TPSS run on In2AlP2Sb (space group I-4m2) finished: calculated minimum vertical band gap = 0.567 eV
MACE-MPA-0+D3(BJ) (machine-learned potential) run on orthorhombic silicon disulfide, +1.2% uniaxial strain parallel to [100] finished: strain energy per atom = 0.088 meV/atom, σ (uniaxial, tension positive) = 0.093 GPa
PET-OMAD-S (machine-learned potential) run on AgAl3 (space group Pm-3m) finished: polycrystalline longitudinal sound velocity = 5.308 km/s, transverse sound velocity vt of the polycrystalline aggregate = 2.629 km/s, Debye characteristic temperature from elastic data = 346.2 K
GGA-PBEsol run on Hf2NbC2N (space group I4mm) finished: density of states within about 0.2 eV of the Fermi energy = 0.286 states/eV per atom, Hill-averaged shear modulus GH = 198.9 GPa, isotropic Young's modulus in the Voigt–Reuss–Hill (VRH) scheme = 484.3 GPa, elastic tensor component C11 = 551.3 GPa, elastic tensor component C12 = 212.0 GPa, elastic tensor component C13 = 113.9 GPa
TPSS run on orthorhombic calcium chloride (space group Pnnm) (remark: doubtful) finished: mean atomic volume = 29.1 Å^3/atom; vs observed: volume 28.09 Å³/atom (diffraction)
GGA-PBEsol run on LaIn (space group Pm-3m), on the lattice of YIn finished: elastic tensor component C44 = 58.30 GPa, Poisson's ratio (Hill) = 0.379
r²SCAN run on B1 scandium monoselenide (remark: doubtful) finished: electron-phonon coupling strength λ = 3.018, electronic mean free path ℓ at 300 K = 1.324 nm
r²SCAN run on ordered In0.5Sc0.5N (space group P3m1) finished: mean atomic volume = 14.9 Å^3/atom
PET-OMAD-S (machine-learned potential) run on MgCdBeS3 (space group P3m1) finished: E_f = -0.95 eV per atom
PET-OMat-S (machine-learned potential) run on BaS3 (barium trisulfide) (space group P-42_1m), ε_biax = -1% in the (110) plane finished: strain energy per atom = 1.388 meV/atom, mean in-plane stress σ∥ (positive = tensile) = -0.867 GPa
RPBE run on Pt2Si (diplatinum silicide) (space group I4/mmm) finished: mean atomic volume = 16.0 Å^3/atom; vs observed: volume 15.49 Å³/atom (diffraction)
PET-OMat-S (machine-learned potential) run on LaSi2 (lanthanum disilicide) (space group I4/mmm) (remark: doubtful: the cell is unstable against strain in DFT) finished: elastic tensor component C11 = 78.30 GPa, elastic tensor component C12 = 40.05 GPa, elastic tensor component C13 = 3.15 GPa, elastic tensor component C33 = 219.2 GPa, elastic tensor component C44 = -27.56 GPa